{"compound": "HfTi2O", "space_group": "Cmmm", "method": "PBEsol", "shear sound speed (polycrystalline) [km s⁻¹]": 3.433, "Debye temperature from elastic constants [K]": 468.6}
{"compound": "RbBeSb", "space_group": "P-6m2", "method": "AM05", "enthalpy of formation [eV/atom]": -0.15}
{"compound": "Ti3MoSi2", "space_group": "Fmm2", "method": "r2SCAN", "remark": "without LO-TO splitting", "highest phonon wavenumber at q = 0 (without LO–TO splitting) [cm-1]": 460}
{"compound": "CdCoS2", "space_group": "P-4m2", "method": "r2SCAN+rVV10", "remark": "not the ground state; without LO-TO splitting", "highest phonon wavenumber at q = 0 (without LO–TO splitting) [cm-1]": 311}
{"compound": "MoPt2-type VPt2", "system": "biaxially strained by -2.25% in the (010) plane, cell otherwise fixed", "method": "WC", "density of electronic states g(E) within roughly 0.2 eV on either side of the Fermi level [states/eV per atom]": 0.639, "average electron speed at the Fermi level [10⁵ m/s]": 4.992}
{"compound": "TiCu5", "space_group": "Cmmm", "system": "same cell size and shape as TiPt5", "method": "PBEsol", "lowest ω_opt(Γ) (< 0 if imaginary) [cm-1]": 80.76}
{"compound": "BN", "space_group": "P-6m2", "system": "under uniaxial strain of -1.5% in the [1-100] direction", "method": "rVV10", "atomic volume [Å³ per atom]": 9.0, "observed": "unstrained BN (F-43m): volume 5.91 Å³/atom (diffraction)"}
{"compound": "Bi4SeTe5", "space_group": "C2/m", "method": "SevenNet-0+D3(BJ) (machine-learned potential)", "compression modulus [GPa]": 39}
{"compound": "Ca2PdH4", "space_group": "I4/mmm", "method": "r2SCAN", "harmonic mean of the directional hole effective masses [mₑ]": 0.790}
{"compound": "HgMgZn2SeTe3", "space_group": "Pm", "method": "LDA", "remark": "doubtful: it includes the strain energy of another functional's geometry", "excess enthalpy over a mechanical mixture of Amm2 HgZn3SeTe3 and Amm2 HgMg3SeTe3 [meV atom⁻¹]": 18.17}
{"compound": "BaPd", "space_group": "R-3m", "method": "HSE06", "atomic volume [Å³ per atom]": 39.2}
{"compound": "HfZrMo2Si2", "space_group": "Cm", "method": "HSE03", "atomic volume [Å³ per atom]": 16.4}